First-principles data

Crystal & Space group & System & Method & Remark & max. atomic spin moment m$_{s}$ [μB] & measured \\
\hline
M-gadolinium orthoniobate & - & - & PBEsol & - & 6.874 & - \\
Rh$_{4}$CoNi$_{5}$(100) slab & C2/m, no. 12 & 12.8 Å film & HSEsol & - & 2.372 & - \\
ilmenite nickel titanium oxide & R$\bar{3}$, no. 148 & - & LDA+U & not the ground state & 1.711 & ordered moment = 2.25 μB (for Ni) \\
MnCo3 & R-3m & (0001) surface, 9.9 Å film & r²SCAN & doubtful: the result may owe much to the strain of another method's geometry & 3.489 & - \\
MoZnInF$_{6}$ & P312, no. 149 & neutral Mo$_\text{i}$ defect, 27-atom cell & PBEsol & doubtful & 2.304 & - \\
KCrSeTe & R3m & - & HISS & - & 3.402 & - \\
CsHSe & R3m, no. 160 & neutral H$_\text{i}$ defect, 36-atom cell & r2SCAN+D3(BJ) & doubtful: differences from other cells or methods may come from unequal k-meshes, smearings or other settings & 0.630 & - \\
Gd$_{3}$Cu$_{3}$Sb$_{4}$ & I$\bar{4}$3d, no. 220 & - & HISS & - & 7.077 & - \\